First-principles data

* KSnF3 (Pnma): DFT (r2SCAN) volume per atom 19.1 A^3/atom; vs observed: KSnF3 (P-1): volume 19.00 Å³/atom (293 K, diffraction)
* Na2GeS3 (P21/c): DFT (r2SCAN) magnetic moment per atom 0.00 μB per atom